| formula | space group | case | method | remark | result | experiment |
|---|---|---|---|---|---|---|
| ilmenite-type CaPbO3 | - | - | r2SCAN+rVV10 | - | volume per atom 14.3 Å3/atom | - |
| La4PAsSb2 | P2/m | +0.5% uniaxial strain along [001] | PBEsol | - | volume per atom 30.5 Å3/atom | - |
| Pb6S3Se2Te | C2/m | - | HSE06 | - | calculated band-gap energy 0.83 eV | - |
| TiSn3S3Se5 | P3m1 | - | r2SCAN+rVV10 | - | volume per atom 24.2 Å3/atom | - |
| wolframite-type MgMoO4 | - | under biaxial strain of -3.6% in the (001) plane | r²SCAN | - | longest O–X distance (X = first-shell neighbor) 2.137 angstrom; strain perpendicular to the (001) plane 2.650 % | - |
| Pb3 Si1 | Pmma | - | LDA | - | lowest optical phonon frequency at Γ (imaginary shown as negative) 15.35 cm⁻¹ | - |
| cubic diamond (C) | - | under biaxial strain of +1.5% in the (110) plane | PBEsol | without LO-TO splitting | highest optical phonon frequency at Γ 1294 cm⁻¹ | unstrained C (diamond, Fd-3m): highest zone-centre phonon 1332 cm⁻¹ (single crystal, Raman) |
| Al2 Si1 Te1 | I-42d | - | r²SCAN | doubtful | average electron effective mass 0.34 m_0 | - |
| Ge3 Ru2 | P-4c2 | under biaxial strain of +3% in the (001) plane | HSE06 | - | volume per atom 15.6 Å3/atom | unstrained Ge3 Ru2 (P-4c2): volume 14.76 Å³/atom (diffraction) |
| B1 Ba1 Br1 O3 Pb1 | P3 | under biaxial strain of +2.4% in the (0001) plane | PBEsol | - | static k value 10.1 | - |
| S3 Se2 Sn4 Sr1 | Immm | at the lattice parameters of SrPb4Se2S3 | HISS | - | calculated band-gap energy 0.82 eV | - |
| Fe1 P1 Se1 | Pmn21 | - | MACE-MPA-0 (machine-learned potential) | doubtful: it relaxed to a cell whose proportions differ from the given one's by over 8% | bulk modulus K 112 GPa | - |
| Ga2 Li2 Se1 Te3 | C2 | - | PBEsol | - | average of the 4 shortest interatomic distances from the Li site 2.681 angstrom | - |
| Ni4 Sb1 Sc1 | F-43m | - | HSE06 | doubtful: the average over energy may be far from the value at the Fermi level itself, and can even change the other way | density of electronic states g(E) within roughly 0.2 eV on either side of the Fermi level 0.820 states/eV per atom | - |
| Zr2Ru | P-3m1 | on the lattice of Ta2Ru | WC | - | density of electronic states g(E) within roughly 0.2 eV on either side of the Fermi level 1.072 states/eV per atom | - |
| S2 Zr1 | Pbca | - | GFN1-xTB (tight binding) | without LO-TO splitting | highest optical phonon frequency at Γ 360 cm⁻¹ | S2 Zr1 (1T trigonal (phase I), P-3m1): highest zone-centre phonon 332.7 cm⁻¹ (powder, Raman scattering) |